First-principles data

Crystal & Symmetry & Case & Theory & Remark & Result & observed \\
\hline
intermetallic CoAl$_5$ & P2/m, no. 10 & neutral Al-on-Co antisite, 36-atom cell, Al-rich & DFT-LDA & doubtful: it includes the strain energy of another functional's geometry & formation energy E$_f$ -0.13 eV & - \\
platinum telluride (PtTe$_2$) & C2/m, no. 12 & - & r2SCAN+rVV10 & - & N(E) within ~0.4 eV of E$_F$ 0.352 states/eV per atom & - \\
Mo$_2$SSe$_2$Te & P3m1, no. 156 & neutral Mo vacancy defect (next to 3 Se and 3 Te), under +1.6% of biaxial strain in the (0001) plane, 24-atom cell, from the pure elements & PBE+D3(BJ) & - & formation energy E$_f$ 3.81 eV & - \\
ordered Zr$_{0.5}$Ti$_{0.5}$O$_2$ & Pmn2$_1$, no. 31 & (100) facet, 5.8 Å film & GGA-PBEsol & - & ionization energy 7.55 eV & - \\
ordered AlP$_{0.5}$Sb$_{0.5}$ & P3m1, no. 156 & (11-20) facet, 6.1 Å film & HSE06@PBE & - & calculated E$_g$^dir 1.433 eV & - \\
intermetallic TaW$_5$Mo$_2$ & Pm, no. 6 & Fe-on-W substitution (next to 2 Mo and 6 W), 1 in 20 & GGA-PBEsol & - & a 2.734 Å; lattice parameter b 4.457 Å; cell length c 10.33 Å; mean distance between the dopant and its 8 nearest neighbours 2.707 Å; relative change in volume per atom -0.737 % & - \\
tantalum selenide (TaSe$_2$) & P6$_3$/mmc, no. 194 & atomically thin sheet, 4 layers & r2SCAN+rVV10 & - & workfunction 5.58 eV & TaSe2 (P63/mmc): work function = 5.5 eV (film, 4 layers, in-situ ultraviolet photoemission) \\
Hf4SeS3Te4 & - & neutral Te vacancy (site 2 of 2) in a sheet, 36-atom cell & GGA-PBEsol & - & out-of-plane distance between the outermost atoms 3.597 Å; average displacement of first-nearest-neighbor atoms away from the defect site 0.334 Å; displacement d$_{max}$ of the most displaced host atom 0.341 Å & - \\
WSSe & P-3m1, no. 164 & atomically thin sheet, 4 layers & WC & - & orientationally averaged effective hole mass (harmonic average) 0.642 mₑ & - \\
protactinium bromide (PaBr$_4$) & I4$_1$/amd, no. 141 & (101) facet, 11.8 Å film & GGA-PBEsol & doubtful: the cells may differ in a second way, such as a distortion that only some of them made, so their differences needn't come from the stated change & calculated bandgap 0.00 eV & - \\
scandium oxide (Sc$_2$O$_3$) & P-3m1, no. 164 & (0001) facet, 5.6 Å film & GGA-PBEsol & - & EA 3.18 eV & - \\
potassium tantalum niobium oxide (K$_2$TaNbO$_6$) & P4/mmm, no. 123 & neutral native K interstitial, 30-atom cell, from the pure elements & r²SCAN & doubtful: it includes the strain energy of another functional's geometry & formation energy E$_f$ 5.12 eV & - \\
SnGeSTe & R3m, no. 160 & (11-20) facet, 4.1 Å film & GGA-PBEsol & - & ionization energy 4.85 eV & - \\
cubic BN & - & (110) facet, 3.8 Å film & GGA-PBEsol & - & EA 5.88 eV & BN (cubic, F-43m): electron affinity = -0.3 eV \\
SnCu & - & (10-10) film, about 11 Å thick, with Bi for the outermost Sn & GGA-PBEsol & - & workfunction 4.21 eV & - \\
ordered Mg$_{0.5}$Zn$_{0.5}$O & P4/mmm, no. 123 & (110) facet, 6.4 Å film & GGA-PBEsol & doubtful: it includes the strain energy of another functional's geometry & surface energy per unit area 0.93 J m⁻² & - \\
WC-type CrC & P-6m2 & (11-20) surface, 4.0 Å film & PW91 & doubtful: it includes the strain energy of another functional's geometry & surface energy per unit area 3.49 J m⁻² & - \\
orthorhombic SrCuO$_2$ & - & (001) facet, 6.0 Å film & WC & - & workfunction 3.15 eV & - \\
alpha-LiIO$_3$ & - & neutral interstitial F atom, 30-atom cell, from the pure elements & MS2 & doubtful: it includes the strain energy of another functional's geometry & formation energy E$_f$ 0.22 eV & - \\
indium gallium phosphide (InGa$_2$P$_3$) & P3m1, no. 156 & (11-20) facet, 7.9 Å film & PBEsol+D3 & doubtful: it includes the strain energy of another functional's geometry & surface energy per unit area 0.91 J m⁻² & - \\
phenacite-type Ge$_3$N$_4$ & - & C-on-N substitution (site 1 of 2), 1 in 16 & WC & - & total magnetic moment per cell 1 Bohr magnetons; maximum site-projected spin moment 0.601 Bohr magnetons & - \\
stishovite (SiO2) & P42/mnm & (001) surface, 5.3 Å film & PBE+D3(BJ) & doubtful: it includes the strain energy of another functional's geometry & surface energy per unit area 1.74 J m⁻² & SiO2 (amorphous): mean surface energy = 0.259 J/m² (296 K, heat of solution) \\
ordered Ge$_{0.5}$Si$_{0.5}$O$_2$ & F222, no. 22 & - & r²SCAN & - & average volume per atom 9.5 Å^3/atom & - \\
copper chromium sulfide (CuCrS$_2$) & R3m, no. 160 & neutral Cu vacancy defect, 28-atom cell, from the pure elements & PET-OMat-S (machine-learned potential) & - & formation energy E$_f$ -0.03 eV & - \\